First-principles data

Q: What does DFT (r2SCAN) give for the (1 0 1) surface plane of lithium scandate (LiScO2) (space group #141)?
A: The γ_surf is 1.05 J/m2.

Q: What does DFT (r2SCAN) give for AlSi7C8 (space group #216)?
A: The net magnetic moment μ is 0.00 Bohr magnetons per atom.

Task: estimate the DFT (r2SCAN) result for tungsten phosphide (WP) (space group #109).
Answer: formation energy -0.41 eV per atom

Q: What does hybrid DFT (HSE06) give for LiZnAlSb2 (space group #115)?
A: The calculated minimum direct band gap is 1.24 eV, the ρ is 4.66 g cm⁻³ and the formation energy with respect to competing phases is 52 meV per atom.

Task: estimate the DFT (r2SCAN) result for Nd3N2S (space group #164).
Answer: polarised reflectance contrast ΔR at 633 nm 29 points, mean interband contribution to Im ε between 800 and 2500 nm 7.9, volume-normalized absorption cross-section of a small spherical particle in water, averaged over λ = 700–1350 nm 22.6 μm² per μm³ and volume-normalized absorption cross-section of a small spherical particle in water, averaged over λ = 400–700 nm 10.3 μm² per μm³

Q: What does r²SCAN with the coupling to phonons give for γ-Nb4N3?
A: The Sommerfeld coefficient γ (r2SCAN, SOC-corrected where applicable) is 10.97 mJ/(mol K²).

Task: estimate the DFT (r2SCAN) result for ordered VFe2Ge0.5Si0.5 (space group #166).
Answer: net magnetic moment μ 0.00 Bohr magnetons per atom

Q: What does r²SCAN+rVV10 give for BiTiSe2 (space group R-3m)?
A: The transport spin polarization (negative if minority spins dominate) is 0.00 %, the r.m.s. velocity on the Fermi surface is 5.76 10⁵ m/s, the smallest principal plasma frequency is 2.41 eV, the ρλ figure of merit is 17.5 10⁻¹⁶ Ω m², the resistivity × electron MFP, best axis is 13.7 10⁻¹⁶ Ω m² and the ρ × λ (worst-case axis) is 38.5 10⁻¹⁶ Ω m².

Q: What does r²SCAN with independent particles and G0W0's gap give for In3O3F2 (space group #12) (gap: G0W0, wavelength: 589, thickness: 500)?
A: The polarization-dependent absorption edge shift is 0.48 eV, the abs. coeff. (589 nm) is 0.00 per μm, the photovoltaic efficiency limit for an absorber thickness of 500 nm is 0.0 %, the high-frequency dielectric constant ε∞ in the independent-particle approximation is 3.04 and the Abbe coefficient is 28.2.

Task: estimate the hybrid DFT (HSE06) result for half-Heusler LiAlGe.
Answer: calculated electronic band gap 0.42 eV

Q: What does DFT (r2SCAN) give for KBaYWO6 (space group #216) (temperature: 900, carriers: electrons, doping: 19)?
A: The n-type power factor anisotropy at 900 K (AMSET, best-axis peak over worst-axis value at the same doping) is 1.0, the maximum n-type thermoelectric figure of merit at 900 K for an assumed κL is 0.61, the electron DP constant is 0.5 eV, the electronic contribution to the dielectric constant as entered in AMSET is 4.3, the static dielectric constant used in AMSET is 34.8 and the effective polar optical phonon energy is 68 meV.

Task: estimate the AMSET without the carriers' screening of phonons (r²SCAN's bands fitted to HSE06's, with spin-orbit coupling) result for ordered SnTe0.2S0.8 (space group #9) (temperature: 600, bands: hse06, carriers: holes, doping: 19).
Answer: Seebeck coefficient calculated with AMSET at 600 K and a hole concentration of 10¹⁹ cm⁻³ 421 uV/K, AMSET power factor S²σ at optimal hole doping at 600 K 6.4 μW/(cm K²), peak thermoelectric power factor (PF) for holes along the most favorable axis calculated with AMSET at 600 K 8.7 μW/(cm K²) and ratio of the maximum p-type power factor along the best axis to the worst-axis power factor at the same carrier concentration (AMSET, 600 K) 1.9

Task: estimate the r²SCAN+rVV10 result for the (11-23) surface of Pb3SbTe2 (space group P-3m1).
Answer: γ_surf 0.36 J/m2

Q: What does r²SCAN with independent particles and HSE06's gap, where absorption reaches 1 per μm give for YInSiO4 (space group #62)?
A: The optical absorption edge taken at α = 1 μm⁻¹ is 2.21 eV.

Task: estimate the hybrid DFT (HSE06) result for iridium monoboride (IrB) (space group #216).
Answer: formation energy 0.03 eV per atom

Q: What does DFT (r2SCAN) give for iridium monosilicide (IrSi) (space group #198)?
A: The atomic volume is 13.2 Å3/atom.
Experiment gives IrSi (Pnma) a volume of 13.99 Å³/atom (diffraction).

Task: estimate the r²SCAN+rVV10 result for B3ON2F (space group #62).
Answer: ρ 2.32 g cm⁻³, formation energy with respect to competing phases 19 meV per atom and E_coh 6.58 eV per atom

Task: estimate the r²SCAN+rVV10 result for Hg2GeSe4 (space group #111).
Answer: ρ 6.83 g cm⁻³, formation energy with respect to competing phases 29 meV per atom and E_coh 2.58 eV per atom
Measurements on Hg2GeSe4 (tetragonal, low-temperature modification, I-4) find a density of 7.09 g/cm³ (direct experimental density, not X-ray).

Task: estimate the Boltzmann equation in PET-MAD, on a structure that the potential relaxed and DFT didn't result for ordered Mg0.5Hg0.25Cd0.25S (space group #25) (temperature: 300).
Answer: directionally averaged lattice contribution to the thermal conductivity at 300 K (MLFF + BTE) 3.31 W/(m·K), largest principal value of the lattice thermal conductivity tensor at 300 K (machine learning interatomic potential, phonon BTE) 4.52 W/(m·K), lattice contribution to the thermal conductivity at 300 K, minimized over direction (Boltzmann equation, ML interatomic potential) 1.62 W/(m·K), MLIP-based Boltzmann-transport lattice thermal conductivity anisotropy (highest/lowest direction) at 300 K 2.79, isotropic average of κl at 300 K in the absence of isotopic disorder (MLFF-based Boltzmann transport calculation) 3.38 W/(m·K) and average phonon linewidth-to-frequency ratio at 300 K from the Boltzmann transport equation with a machine-learned interatomic potential 2.42 %

Task: estimate the r²SCAN+rVV10 result for BaIn4Te7 (space group #31).
Answer: bulk modulus K 18 GPa

Task: estimate the DFT (r2SCAN) result for In7SnO12 (space group #148).
Answer: ρ 6.93 g cm⁻³ and formation energy with respect to competing phases 53 meV per atom

Task: estimate the hybrid DFT (HSE06) result for alpha-La2W2O9.
Answer: formation energy -2.84 eV per atom
Experiment gives it a formation enthalpy of -3707 kJ/mol.

Q: What does Ziman's formula (on r²SCAN's electron-phonon coupling, with PBEsol's spin-orbit correction) give for Ta2N (space group P-31m)?
A: The relative increase in electron-phonon resistivity with temperature at 300 K in r²SCAN (spin-orbit correction included, if any) is 0.371 % per K.

Task: estimate the DFT (r2SCAN) result for Ca2Pt9Ga8 (space group R-3m).
Answer: ρ 12.39 g cm⁻³, formation energy with respect to competing phases 64 meV per atom, E_coh 4.88 eV per atom and density of states at the Fermi energy 0.32 per eV per atom

Q: What does Boltzmann equation in r²SCAN give for MgAl2O4 spinel (space group Fd-3m) (temperature: 300)?
A: The average κL at 300 K (BTE, r2SCAN) is 35.69 W/(m·K), the 300 K lattice thermal conductivity (LTC) in the lowest-κ direction from r2SCAN Boltzmann transport calculations is 35.69 W/(m·K), the ratio of maximum to minimum directional lattice thermal conductivity at 300 K from the Boltzmann transport equation with the r2SCAN functional is 1.00, the mean phonon Γ/ω at 300 K (r2SCAN BTE) is 0.77 % and the relative coherence contribution to the lattice thermal conductivity at 300 K (BTE, r2SCAN) is 3.40 %.
Experimentally, it has a thermal conductivity of 15 W/(m K) (spinel, single crystal, 298 K).

Task: estimate the hybrid DFT (HSE06) result for Mo8BS16Br3 (space group R32).
Answer: calculated electronic band gap 1.65 eV

Task: estimate the an optimally tuned hybrid (PBE-based, with a spin-orbit correction) result for ordered Cd0.5Zn0.5SiP2 (space group #82).
Answer: excess of the minimum direct energy gap over Eg as predicted by the optimally tuned hybrid 0.00 eV

Q: What does Meep, on r²SCAN give for L10 MnIr (space group P4/mmm)?
A: The image contrast of the mask's dense lines is 92.8 % and the two-pitch best-focus delta of the mask is 12.8 nm.

Task: estimate the Meep, on r²SCAN result for La3MgH4 (space group P4/mmm).
Answer: extinction ratio of the wire grid at 193 nm 13.0 dB and wire-grid polarizer transmittance at 193 nm 24 %

Q: What does DFT (r2SCAN) give for La5Bi2Th3SbO8Te (space group #99) (temperature: 300)?
A: The largest principal value of the r2SCAN BTE lattice thermal conductivity tensor at 300 K is 7.30 W/(m·K), the lattice contribution to the thermal conductivity at 300 K (directional average, single isotope per element, r2SCAN + BTE) is 5.34 W/(m·K), the fractional four-phonon contribution to the inverse lifetime of heat-carrying phonons at 300 K from Boltzmann transport theory at the r2SCAN level is 5.9 %, the phonon mean free path at 50% cumulative lattice thermal conductivity at 300 K (BTE, r2SCAN) is 21.5 nm, the lattice thermal conductivity along the a axis at 300 K from the Boltzmann transport equation with r2SCAN is 7.30 W/(m·K) and the κ_lat,b (300 K, BTE, r2SCAN) is 7.30 W/(m·K).

Task: estimate the DFT (r2SCAN) result for the (1 1 1) surface plane of Ta4Co4AlGe3 (space group #215) (non-spin-polarized).
Answer: γ_surf 2.34 J/m2

Q: What does DFT (r2SCAN) give for Rb3ReO5 (space group P-1)?
A: The net magnetic moment μ is 0.00 Bohr magnetons per atom.